When a vanadium-for-Sn substitution in SnSi2Ge3 in P3m1 (1/4 substitution) is calculated with DFT-PBEsol (remark: doubtful), the ΔE_sub is 2.0 eV. We ran DFT-PBE on the (100) surface of CoCu in C2/m (16.5 Å film) and found that its nearest-neighbor distance averaged over all atoms is 2.442 angstrom, its distance between the top and bottom atomic planes of the slab is 14.58 angstrom and its smallest interatomic separation is 2.371 angstrom. When the (11-20) surface of CuInSe2 in R3m (slab thickness = 4.2 Å) is calculated with DFT-PBE, the E_vac − E_VBM is 5.3 eV. When CuInSe2 (I-42d) is measured, the ionisation energy is 5.65 eV (single crystal, (011) face, photoelectron spectroscopy). When the (11-20) surface of ferroelectric LiNbO3 in R3c (slab thickness = 10.3 Å) is calculated with DFT (r2SCAN), the surface formation energy is 1.2 J/m². When ordered ZrSi0.5Ge0.5 in Pmn21 is calculated with DFT-PBEsol (remark: without LO-TO splitting), the maximum zone-center phonon frequency (no LO-TO splitting) is 353 cm-1. When the (100) surface of Pb3STe2 in I4/mmm (slab thickness = 6.7 Å) is calculated with DFT (LDA), the E_vac − E_F is 4.4 eV. When the (010) surface of monoclinic Cu2GeS3 (slab thickness = 16.7 Å) is calculated with DFT (r2SCAN), the CBM depth below vacuum is 4.5 eV. When ordered ZnSe0.5Te0.5 in Pmn21 is calculated with MACE-MPA-0 (machine-learned potential), the G_Hill is 21.73 GPa and the E_Hill is 56.78 GPa. When Mg4Zn2O5Cl in Cm (dopants close together) is calculated with DFT-PBE (remark: doubtful: the cells may differ in a second way, such as a distortion that only some of them made, so their differences needn't come from the stated change), the defect pairing energy (negative when pairing is favourable) is -4.734 eV. We ran DFT (r2SCAN) on simple cubic Ge in Pm-3m and found that its atomic volume is 19 Å³/atom. When Ge (Fd-3m) is measured, the volume is 22.64 Å³/atom (298 K, diffraction). We ran PBE0@PBE on the (001) surface of rutile HfO2 (slab thickness = 8.0 Å) and found that its calculated smallest valence-to-conduction band gap at the same k-point is 5.569 eV. As measured, bulk HfO2 (phase not stated) has a smallest direct gap of 5.9 eV. When the (11-20) surface of TaWN2 in P3m1 (slab thickness = 7.5 Å) is calculated with DFT (LDA), the surface formation energy is 1.7 J/m². When a neutral Se vacancy (V(Se)) in Cd3S2Se in P31m (36-atom supercell, elemental reference states) is calculated with DFT-PBEsol, the formation energy is 2.6 eV. We ran PBE+D3(BJ) on a sheet of HfZrS2Te2 in Pm (2-layer) (remark: doubtful: the k-mesh, or the interpolation on it, may be too coarse) and found that its density of states within about 0.2 eV of the Fermi energy is 0.202 states/eV per atom. When the (11-20) surface of MgZnO2 in P3m1 (6.5 Å film) is calculated with HSE06@PBE, the calculated smallest valence-to-conduction band gap at the same k-point is 4.003 eV. In the lab, MgZnO2 (alloy, P63mc) shows a band gap of 4.5 eV (film). When neutral antisite Si on the Cr sublattice (Si(Cr)) in a sheet of CrSiTe3 (calculated in a cell of 30 atoms) is calculated with DFT-PBEsol, the E_vac − E_F is 4.5 eV. We ran DFT-PBE on δ-TiH2 and found that its atomic volume is 7 Å³/atom. Experimentally, it has a volume of 7.25 Å³/atom (diffraction). We ran DFT (LDA) on a neutral Ga vacancy (V(Ga)) (next to 1 Ga and 3 S) in ordered GaSe0.5S0.5 in P-6m2 (calculated in a cell of 32 atoms) (remark: doubtful: the moment doesn't fit the electron count, so bands are partly filled on this k-mesh) and found that its total spin moment per cell is 0.555 μ_B and its largest atomic spin magnetic moment is 0.067 μ_B. We ran LAK on ordered Hf0.25Ti0.75O2 in Immm and found that its calculated band-gap energy is 2.5 eV. When a sheet of BP in P63/mmc (2-layer) is calculated with DFT (LDA), the CBM depth below vacuum is 5.1 eV. We ran TPSS on the (100) surface of CdHgTe2 in Pmn21 (6.9 Å film) and found that its calculated band-gap energy is 1.6 eV. When ZrSi in P63/mmc is calculated with RPBE (remark: doubtful), the density of states within about 0.2 eV of the Fermi energy is 0.352 states/eV per atom. We ran SevenNet-0 (machine-learned potential) on a neutral interstitial H atom (H(i)) in theta-Al2O3 in C2/m (in the oxygen-rich limit, using a cell of 60 atoms) and found that its formation energy is 0.8 eV. When V substituting for Ge in GeSi2N4 in I-42d (1 in 4) is calculated with hybrid DFT (HSE06) (remark: doubtful), the calculated largest energy gap near the Fermi level is 2.291 eV.